DFT results

BaO3Ta (P63/mmc, hexagonal) was studied in r²SCAN, where its theoretical energy gap equals 0.00 eV. Within HSE06, CCoIrMgRu (Pmmm, orthorhombic) is found to have a theoretical energy gap of 0.00 eV. Within PBE0, antiperovskite Ca3OSn ((110)-plane biaxial strain: +1.5%, cell clamped out of plane) is found to have a theoretical energy gap of 1.10 eV. ordered AlP0.5As0.5 (Pmn21, orthorhombic) was studied in mBJ, where its theoretical energy gap equals 2.30 eV. LaNbO6Pb2 (C2/m, monoclinic) was studied in HSE06, where its theoretical energy gap equals 3.12 eV. Within GGA-PBEsol, Co2Fe4Pd (I4mm, tetragonal) ((110)-plane biaxial strain: +1.6%, cell clamped out of plane) is found to have a theoretical energy gap of 0.00 eV. CdCl6CsY (P312, trigonal) was studied in HSE06, where its theoretical energy gap equals 5.57 eV. Within OFR2, HfSe6TiZr (P312, trigonal) is found to have a theoretical energy gap of 0.23 eV. In the lab, unstrained Si2Y (phase not stated) shows a band gap of 0 eV (metallic, no gap). hexagonal Si2Y ([1-100]–[11-20] shear strain: +3.38%) was studied in SOGGA, where its theoretical energy gap equals 0.00 eV. Mg3STe2 (Imm2, orthorhombic) was studied in GGA-PBEsol, where its theoretical energy gap equals 1.90 eV. Within r2SCAN-L, Ag3Cu3Sb2Sn2 (Pm, monoclinic) is found to have a theoretical energy gap of 0.00 eV. Experimentally, CMnN2 (R-3m) has a band gap of 3.4 eV (powder, 295 K, N K-edge X-ray emission and absorption). Within rMS-RPBEl, CMnN2 (P63/mmc, hexagonal) (remark: not the ground state) is found to have a theoretical energy gap of 0.97 eV. Al4CuNi (P3m1, trigonal) was studied in optB88-vdW, where its theoretical energy gap equals 0.00 eV. Within GGA-PBEsol, GeN4SiZr (Imma, orthorhombic) ((001) plane strained biaxially by +0.5%) is found to have a theoretical energy gap of 0.31 eV. Within GGA-PBEsol, Ru5Si4Ta (P4/mmm, tetragonal) is found to have a theoretical energy gap of 0.00 eV. Within rVV10, Pb3CdSSe3 (Imm2) (+1% uniaxial strain along [100]) is found to have a theoretical energy gap of 0.80 eV. ReS6V2 (Cm, monoclinic) was studied in LDA, where its theoretical energy gap equals 0.00 eV. Ag3Cu4Rh (P2/m, monoclinic) was studied in HSE06, where its theoretical energy gap equals 0.00 eV. Ag3AuHg2O8 (P-1, triclinic) (+1% [100] uniaxial strain) was studied in HSE06, where its theoretical energy gap equals 1.98 eV. Within optB88-vdW, C10H8BCl2N2 (P-1, triclinic) (pressure: 1 GPa) (remark: doubtful: the gap is so narrow that the bands may be crossed or inverted) is found to have a theoretical energy gap of 0.12 eV. Within HISS, Mo3GaC2 (P63/mmc) (on the lattice of Cr3GaC2) is found to have a theoretical energy gap of 0.00 eV. MgPbSe3Zn (P3m1, trigonal) was studied in B3LYP, where its theoretical energy gap equals 2.25 eV. Within HSE06, kesterite-type Cu2MgSe4Sn is found to have a theoretical energy gap of 0.99 eV. Measurements on C18H10Cl2O2S2 (P-1) find an optical gap of 2.08 eV (295 K, optical spectroscopy). Within evGW0@PBEsol, C18H10Cl2O2S2 (P-1, triclinic) is found to have a theoretical energy gap of 3.11 eV.